{"formula": "ordered GaTe0.25Se0.75", "sg": "P3m1", "case": "+1.2% uniaxial strain along [11-20]", "xc": "vdW-DF-cx", "cell volume per atom [Å^3/atom]": 26.9}
{"formula": "tin(II) iodide", "case": "2D sheet, on the lattice of GeI2", "xc": "LDA", "remark": "without LO-TO splitting", "highest phonon wavenumber at q = 0 (without LO–TO splitting) [cm-1]": 176}
{"formula": "perovskite potassium zinc fluoride", "case": "+1% uniaxial strain along [001]", "xc": "PBEsol", "remark": "without LO-TO splitting", "highest phonon wavenumber at q = 0 (without LO–TO splitting) [cm-1]": 427, "experiment": "unstrained KZnF3 (Pm-3m): highest zone-centre phonon = 408.1 cm⁻¹ (single crystal, infrared reflectivity at room temperature)"}
{"formula": "Al2Cu", "sg": "P-3m1", "xc": "revTPSS", "average DOS within approximately ±0.2 eV of the Fermi level [states/eV per atom]": 0.244, "mean Fermi speed [10⁵ m/s]": 10.02}
{"formula": "Al3PAsSb", "sg": "P3m1", "xc": "PET-OMat-S (machine-learned potential)", "lowest optical phonon frequency at Γ (imaginary shown as negative) [cm-1]": 55.24}
{"formula": "ordered MoSeTe0.5S0.5", "case": "2D sheet, +0.75% biaxial strain in its plane", "xc": "PBE", "remark": "without LO-TO splitting", "highest phonon wavenumber at q = 0 (without LO–TO splitting) [cm-1]": 330}
{"formula": "4H-ZnS", "sg": "P63mc", "case": "-0.8% biaxial strain in the (0001) plane", "xc": "PET-OMat-S+D3(BJ) (machine-learned potential)", "lowest optical phonon frequency at Γ (imaginary shown as negative) [cm-1]": 56.61}
{"formula": "ordered FeGe0.25Si0.75", "sg": "R3", "case": "+3% biaxial strain in the (0001) plane, other dimensions held", "xc": "PET-OMat-S (machine-learned potential)", "elastic strain energy [meV per atom]": 27.14, "mean biaxial stress (tension positive) [GPa]": 11.71}
{"formula": "YAlO3", "sg": "R-3c", "xc": "HSE06", "calculated band-gap energy [eV]": 6.75}
{"formula": "HgZnSe2", "sg": "P3m1", "case": "+1.6% biaxial strain in the (0001) plane", "xc": "Stillinger-Weber (force field)", "cell volume per atom [Å^3/atom]": 25.7}
{"formula": "CsYTi2O6", "sg": "P4/mmm", "xc": "PBE", "cell volume per atom [Å^3/atom]": 12.5}
{"formula": "aluminum chloride", "case": "2D sheet, +1% biaxial strain in its plane", "xc": "PET-OMat-S (machine-learned potential)", "lowest optical phonon frequency at Γ (imaginary shown as negative) [cm-1]": 103.4}